DFT results

crystal	symmetry	system	experiment	theory	remark	result
ZnTi4GeC2	#187	(11-20) surface plane, t_film = 4.6 Å	-	DFT-r2SCAN	-	mean density of states in a window of roughly ±0.2 eV centred on EF 0.547 states/eV per atom
manganese dibromide	#186	-	MnBr2 (P-3m1): band gap = 4.4 eV (film, 1 layer, 1.7 K, scanning tunnelling spectroscopy)	DFT-HSE06	-	calculated electronic band gap 3.84 eV
BiY6Se5	#12	-	-	DFT-HSE06	-	mean density of states in a window of roughly ±0.4 eV centred on EF 0.387 states/eV per atom
CrAgBaTe3	#11	Rb_{Ba}, 1/4 substitution	-	DFT-r2SCAN	-	lattice parameter a 8.538 Å; b 4.304 Å; lattice constant c 10.19 Å; average distance from the dopant site to its 15 nearest neighbors 3.899 Å; volume change per atom 0.821 %
Mg3SSe2	#9	(0 1 0) surface plane, t_film = 6.2 Å	-	DFT-r2SCAN	-	ionization potential 6.13 eV
Zn4LuY3P4O4	#6	-	-	DFT-PBEsol	-	ΔEf -1.92 eV per atom
MoZr3C2N2	#8	-	-	DFT-PBEsol	-	wavenumber of the lowest-lying optical phonon at the Brillouin zone centre (negative if imaginary) 137.0 1/cm
ordered Sr0.5Ca0.5Si2	#164	(11-20) surface plane, t_film = 3.9 Å	-	BEEF-vdW	doubtful: it includes the strain energy of another functional's geometry	surface energy σ 0.79 J/m^2
AlTi2C	#160	(11-20) surface plane, t_film = 4.5 Å	-	DFT (LDA)	-	work function Φ 3.70 eV
Ruddlesden-Popper dibarium stannate	#139	Na_{Sn}, 1/5 substitution	-	r2SCAN+D3(BJ)-ATM	-	calculated largest eigenvalue gap in the neighborhood of the Fermi level 3.323 eV; calculated electronic gap between occupied and empty levels 0.000 eV
GaIn7P7As	#6	Si_{P} (site 5 of 7), 1/14 substitution	-	DFT-HSE06	-	calculated largest eigenvalue gap in the neighborhood of the Fermi level 0.854 eV; calculated electronic gap between occupied and empty levels 0.000 eV
Rh4VMg3	#166	-	-	DFT-r2SCAN	-	lattice parameter a 4.336 Å; lattice constant c 21.08 Å; ρ 7.773 g cm⁻³; mean nearest-neighbour distance 2.578 Å; minimum atomic pair distance r_min 2.511 Å
Al4Cu2Fe	#166	(0001) surface plane, t_film = 6.6 Å	-	DFT-PBEsol	-	mean nearest-neighbour distance 2.478 Å; distance between the top and bottom atomic planes of the slab 4.922 Å; minimum atomic pair distance r_min 2.461 Å
AlIn5N3As3	#8	neutral Vac_{N} (site 2 of 3), 36 atoms/cell	-	DFT-PBEsol	-	mean density of states in a window of roughly ±0.4 eV centred on EF 0.133 states/eV per atom
Ru2VMg	#123	(1 1 0) surface plane, t_film = 6.3 Å	-	DFT-PBEsol	-	work function Φ 4.54 eV
HgZn2S3	Fdd2	-	-	DFT-PBEsol	-	ΔEf -0.59 eV per atom